crystal; space group; system; observed; method; remark; result
AgRu4Ir; #156; -; -; TPSS; doubtful: it includes the strain energy of another functional's geometry; heat of formation 0.1 eV atom⁻¹
ordered Ge0.5Si0.5O2; #113; ε_biax = +0.8% in the (001) plane; -; SCAN; -; "E_strained − E_unstrained 1.302 meV/atom; average in-plane stress (tensile positive) 3.643 GPa"
Li2PbGeS3Se; Cc; -; -; PET-OMat-S (machine-learned potential); -; "polycrystalline transverse sound velocity 2.002 km/s; elastic-constant Debye temperature TD 233.7 K"
BiAg4Au5; #156; -; -; vdW-DF-C09; doubtful: it includes the strain energy of another functional's geometry; heat of formation 0.2 eV atom⁻¹
Ni3Sb; #194; -; Ni3Sb (Pmmn): volume 13.02 Å³/atom (diffraction); mBEEF; -; volume 12 Å^3/atom
FeUS3; #63; -; -; OFR2; -; magnetic moment 0.4 Bohr magnetons per atom
GaNi5Se2; #139; -; -; vdW-DF-cx; -; calculated bandgap 0.0 eV
As2O2Te; I4/mmm; -; -; HSE06; -; lowest zone-centre optic mode frequency (negative when imaginary) -258.4 cm^-1
Ir12FeCo2; I4/m; -; -; PBEsol; -; calculated bandgap 0.0 eV
ordered Na0.75Li0.25AlC; #187; -; -; HSE06; -; "density ρ 2.170 g/cm³; avg. NN distance rNN 2.288 Å; a 6.780 Å; c 4.457 Å; average Al-site bond length (3 nearest neighbors) 1.957 Å"
Bi2S3; #159; -; Bi2S3 (Pnma): electron mass 0.76 m_e (polycrystal, 3.4e+19 carriers per cm³, 295 K); LDA; -; electron effective mass 0.24 m0
Ta6HfP4; #187; -; -; r2SCAN; -; volume 16 Å^3/atom
HfRh5Ni2; I4/mmm; -; -; PET-OMat-S (machine-learned potential); -; "elastic constant C44 139.6 GPa; Poisson's ratio (Voigt–Reuss–Hill average) 0.298; polycrystalline longitudinal sound velocity 5.332 km/s; polycrystalline transverse sound velocity 2.861 km/s; elastic-constant Debye temperature TD 395.0 K"
RuNb11; #71; -; -; r2SCAN; -; "a 4.671 Å; b-axis lattice constant 6.556 Å; c 13.72 Å; density ρ 8.877 g/cm³; avg. NN distance rNN 2.787 Å"
ScSb3Se4TeS; #6; at a pressure of 3 GPa; -; rev-vdW-DF2; -; volume 25 Å^3/atom
ordered Ga0.25Al0.75N; #160; -; Ga0.25Al0.75N (alloy, P63mc): band gap 5.2 eV (film, doped, 295 K, photoluminescence); HSE06; -; calculated minimum direct band gap 4.475 eV